According to DFT (PBEsol), the neutral oxygen self-interstitial in O8TiVW2 [Imm2] (simulation box of 36 atoms) (remark: doubtful: the cell isn't fully relaxed) has a density of states within about 0.4 eV of the Fermi level of 0.437 states/eV per atom, a spin polarisation near the Fermi level of 14.04 %, a net spin moment of the cell of 3.427 μB and a largest spin moment on one atom of 1.183 μB. At the HSE06 hybrid DFT level, tricalcium tungstate [R-3] shows a volume of 14.0 Å³ per atom. Experiment gives Ca3WO6 (P21/c) a volume of 12.91 Å³/atom (diffraction). At the optB88-vdW level, the (0 1 0) face of Pt5W [Cmmm] (film thickness 17.6 Å) (remark: doubtful: it includes the strain energy of another functional's geometry) shows a surface energy of 1.94 J/m². According to r2SCAN+rVV10, a sheet of Ta2WMoO11 [R3m] (1 layer) has a mean electron mass of 0.63 electron masses. According to PET-OMAD-S (machine-learned potential), AlHf2Zr3 [Amm2] has a bulk modulus of 98 GPa. According to mBEEF, Sb substituting for Ti in TiCr2 [Fd-3m] (1 in 8) has a density of states within about 0.4 eV of the Fermi level of 0.630 states/eV per atom. At the vdW-DF-C09 level, Au3In2Pd2 [C2/m] shows a density of states within about 0.2 eV of the Fermi level of 0.300 states/eV per atom. According to PET-OMat-S (machine-learned potential), As2CuIn4LiS4 [Pmn21] has a volume of 24.7 Å³ per atom. At the EAM (force field) level, the (11-20) face of Ag2Al2Co [R3m] (film thickness 4.2 Å) shows a surface energy of 1.29 J/m². According to SG4, a neutral Pb vacancy (next to 1 S, 4 Se and 1 Te) in Pb4S2SeTe [Pm] (32-atom cell, from the pure elements) (remark: doubtful: it includes the strain energy of another functional's geometry) has a defect formation energy of 2.20 eV. According to HSE06 hybrid DFT, the (1 0 0) face of Au2CaSr2 [P4/mbm] (film thickness 12.1 Å) has a calculated band gap of 0.00 eV. At the HSE06 hybrid DFT level, a 2D form of Cr3Te8Ti [R-3m] (1 monolayer) shows a calculated band gap of 0.00 eV. According to r2SCAN meta-GGA, substitutional fluorine on the oxygen site in AuBaO2 [P63/mmc] (1 out of 16) has a density of states within about 0.4 eV of the Fermi level of 1.055 states/eV per atom. At the HSE03 level, a 2D form of silver chromium thiophosphate [P2/c] (1 monolayer) (remark: not the ground state) shows a mean electron mass of 1.06 electron masses. According to SevenNet-0 (machine-learned potential), BaIn4LaSr2 [I4/mmm] has a transverse speed of sound in a polycrystal of 1.273 km/s and an elastic Debye temperature of 131.3 K. According to rVV10, a neutral vacant bromine site (site 1 of 2) in Br6CaIn2Pb [R3] (simulation box of 30 atoms) has a net spin moment of the cell of 1 μB and a largest spin moment on one atom of 0.323 μB. At the HSEsol level, N9Ta8V [R3m] (distant dopant pair) (remark: doubtful: it includes the strain energy of another functional's geometry) shows an interaction energy of the pair (negative for attraction) of -0.028 eV. According to BEEF-vdW, Mn substituting for Cu (site 1 of 2) in Cu3V2O8 [P21/c] (1 in 6) (remark: not the ground state) has a net spin moment of the cell of 7.998 μB and a largest spin moment on one atom of 3.589 μB. At the HSE06@PBE level, a neutral vacant oxygen site (site 1 of 2) in Ge2O8TaY [I-4m2] (simulation box of 36 atoms) shows a calculated widest gap near the Fermi level of 3.815 eV and a calculated gap between filled and empty levels of 3.815 eV. According to HSE06 hybrid DFT, the (1 0 1) face of tetragonal sodium aluminum hydride (film thickness 9.0 Å) has a surface energy of 0.20 J/m². At the r2SCAN meta-GGA level, AuPd2Sn4 [R-3m] shows a volume of 22.0 Å³ per atom. At the r2SCAN+SOC level, Pd2W [Immm] shows a density of states within about 0.2 eV of the Fermi level of 0.534 states/eV per atom and a mean Fermi velocity of 5.149 10⁵ m/s. According to DFT (PBEsol), SrSO2 [Aea2] has an energy of formation of -1.96 eV per atom. At the BEEF-vdW level, the (1 1 0) face of AlSc2Y [P4mm] (film thickness 9.4 Å) shows a work function of 3.34 eV. According to DFT (PBEsol), the (11-20) face of Cl6GeScTl [P312] (film thickness 10.0 Å) has an electron affinity of 3.65 eV. According to vdW-DF3-opt2, a sheet of ScSbSe2Te (remark: doubtful) has an ionization potential of 5.04 eV. According to r2SCAN+SOC, the (1 0 0) face of AgAl [P4/mmm] (film thickness 7.1 Å) (remark: doubtful) has a density of states within about 0.2 eV of the Fermi level of 0.335 states/eV per atom. At the DFT (PBEsol) level, Co3LaRh2 [Cmmm] shows a net moment of 0.89 μB per atom. According to r2SCAN meta-GGA, the (11-20) surface of LiYbPb [P-6m2] (7.3 Å film) has a work function of 3.56 eV. At the HSE06 hybrid DFT level, In6S12Se2Te [I4/m] shows a density of 4.157 g/cm³, a mean distance to the nearest neighbour of 2.502 Å, a lattice constant a of 7.291 Å, a lattice constant c of 20.43 Å, a mean distance from Te to its 4 nearest neighbours of 2.670 Å and a mean distance from Se to its 4 nearest neighbours of 2.525 Å. According to r2SCAN-L, substitutional arsenic on the tin site in CaSn2Y [P4/mmm] (1 out of 16) (remark: doubtful: it includes the strain energy of another functional's geometry) has a substitution energy of -0.49 eV. At the PBEsol+DMFT level, substitutional molybdenum on the gallium site in hexagonal GaInO3 [P63/mmc] (1 out of 6) shows a largest lasting moment of a d shell in the paramagnet of 2.676 μB and a largest instantaneous moment of a d shell of 2.852 μB.